formula & symmetry & system & functional & remark & result & measured \\
\hline
LuInAsCl & - & isolated sheet & WC & doubtful & ionization potential 4.94 eV & - \\
L10 TiGa & P4/mmm, #123 & (101)-oriented surface, t$_{film}$ = 9.1 Å & PW91 & doubtful: it includes the strain energy of another functional's geometry & specific surface energy 1.47 J/m2 & - \\
wurtzite AlN & - & $\mathrm{N_{i}}^{0}$, calculated in a cell of 48 atoms & DFT-LDA & - & net spin magnetic moment per cell 1 μ_B; highest spin moment of any atom 0.598 μ_B & - \\
TiNbVTaO$_8$ & Pm, #6 & - & r²SCAN & - & average volume per atom 11.3 Å3/atom & - \\
Hf$_3$ZrS$_4$Se$_4$ & P3m1, #156 & isolated sheet, number of layers: 1 & PBE0@PBE & - & calculated E$_{gap}$ 2.21 eV & - \\
stishovite (SiO$_2$) & - & (100)-oriented surface, t$_{film}$ = 6.3 Å & GGA-PBE & - & ionization potential 8.73 eV & SiO2 (amorphous): ionisation energy = 9.4 eV \\
NbNiSi & P42/mmc & - & MACE-MPA-0 (machine-learned potential) & - & B$_0$ 145 GPa & - \\
Ga2NP & R3m & neutral Ga-on-P antisite, 28-atom cell & GGA-PBE & - & mean outward displacement of first-shell atoms from the defect site 0.054 Å; maximum atomic displacement in the host lattice 0.152 Å & - \\
Nb$_2$W$_3$C$_2$N$_3$ & P3m1, #156 & - & PET-OMat-S (machine-learned potential) & - & B$_0$ 337 GPa & - \\
B20 PtAl & P213 & (001) surface, 7.4 Å film & GGA-PBEsol & - & E$_{vac}$ − E$_F$ 4.59 eV & - \\
CaMnFeP$_2$ & I$\bar{4}$m2, #119 & - & GGA-PBE & - & DOS near E$_F$ (about ±0.2 eV) 0.875 states/eV per atom & - \\
Al$_4$PAs$_3$ & Cm, #8 & (010)-oriented surface, t$_{film}$ = 6.0 Å & GGA-PBE & - & specific surface energy 0.79 J/m2 & - \\
Cd$_4$HgTe$_5$ & R3m, #160 & (11$\bar{2}$0)-oriented surface, t$_{film}$ = 4.6 Å & MACE-MPA-0 (machine-learned potential) & - & specific surface energy 0.13 J/m2 & - \\
Nb$_2$SeS$_3$Br$_4$ & Cm, #8 & isolated sheet, 3-layer slab & PBE+D3(BJ) & - & calculated lowest direct bandgap 1.187 eV & - \\
corundum-type In$_2$O$_3$ & R$\bar{3}$c, #167 & (0001)-oriented surface, t$_{film}$ = 9.8 Å & MACE-MPA-0+D3(BJ) (machine-learned potential) & - & specific surface energy 1.45 J/m2 & - \\
orthorhombic NiGe & Pnma & (001) surface, 8.6 Å film & GGA-PBEsol & - & average nearest-neighbor distance 2.334 Å; slab thickness between the outermost nuclei 7.480 Å; shortest interatomic distance 2.323 Å & - \\
NbPSe & Immm & (100) surface, 6.9 Å film & GGA-PBE & doubtful: it includes the strain energy of another functional's geometry & specific surface energy 1.16 J/m2 & - \\
Si & R$\bar{3}$m, #166 & $\mathrm{C_{Si}}$, 1-in-32 doping, with +1% equibiaxial strain parallel to (111) & GGA-PBEsol & - & cell length a 3.879 Å; c 9.200 Å; avg. dopant–NN distance (4 neighbors) 2.009 Å; lattice volume change on a per-atom basis -1.874 % & - \\
6H-CdI$_2$ & P3m1, #156 & isolated sheet, 3-layer slab & PBE+D3(BJ) & - & average nearest-neighbor distance 2.999 Å; out-of-plane distance between the outermost atoms 17.20 Å; average spacing between adjacent layers 6.863 Å & - \\
TiSnO$_4$ & I$\bar{4}$m2, #119 & (100)-oriented surface, t$_{film}$ = 3.8 Å & HSE03 & - & E$_{vac}$ − E$_{CBM}$ 4.49 eV & - \\
LaLuO$_3$ & P3m1, #156 & (11$\bar{2}$0)-oriented surface, t$_{film}$ = 7.5 Å & SCAN & - & E$_{vac}$ − E$_{CBM}$ 1.07 eV & - \\
CoPdNi & P3m1, #156 & (11$\bar{2}$0)-oriented surface, t$_{film}$ = 6.5 Å & r²SCAN & - & E$_{vac}$ − E$_F$ 4.45 eV & - \\
Y$_3$TlZnP$_4$ & P$\bar{4}$3m, #215 & $\mathrm{Pb_{Tl}}$, 1 of 4 replaced & GGA-PBE & doubtful: the moment doesn't fit the electron count, so bands are partly filled on this k-mesh & net spin magnetic moment per cell 0.769 μ_B; highest spin moment of any atom 0.044 μ_B & - \\
W$_3$Ag$_2$ & Fmmm, #69 & (010)-oriented surface, t$_{film}$ = 4.4 Å & MACE-MPA-0 (machine-learned potential) & - & specific surface energy 1.82 J/m2 & - \\
WMoS$_4$ & Pmma, #51 & isolated sheet, number of layers: 1 & HSE06@PBE & - & ionization potential 5.98 eV & - \\
rocksalt NbC & - & - & GGA-PBEsol & - & cell length a 4.450 Å & a = 4.47 Å (fcc, 298 K) \\
α-GeSe & - & $\mathrm{V_{Se}}^{0}$, calculated in a cell of 32 atoms & rev-vdW-DF2 & - & calculated widest band gap in the vicinity of the Fermi level 0.552 eV; calculated electronic gap between occupied and empty levels 0.552 eV & undoped GeSe (Pnma): band gap = 1.0 eV (single crystal, optical absorption) \\
Ge$_3$Si & P$\bar{1}$, #2 & $\mathrm{Si_{Ge}}^{0}$ (next to 2 Ge and 2 Si), calculated in a cell of 32 atoms & r²SCAN & - & calculated widest band gap in the vicinity of the Fermi level 0.634 eV; calculated electronic gap between occupied and empty levels 0.634 eV & - \\
Al$_5$PAs$_3$Sb & Cm, #8 & (010)-oriented surface, t$_{film}$ = 8.1 Å & r²SCAN & - & calculated E$_{gap}$ 1.49 eV & - \\
rhombohedral Sb & - & $\mathrm{H_{i}}^{0}$, calculated in a cell of 32 atoms & PBE+D3(BJ) & - & DOS near E$_F$ (about ±0.4 eV) 0.261 states/eV per atom & - \\
WSeTe & P6$_3$mc, #186 & $\mathrm{I_{Te}}$, 1 of 8 replaced & LAK & doubtful: it includes the strain energy of another functional's geometry & substitution energy 1.50 eV & - \\
FeSb$_2$ & Pnnm, #58 & (010)-oriented surface, t$_{film}$ = 9.6 Å & WC & doubtful & E$_{vac}$ − E$_F$ 4.67 eV & - \\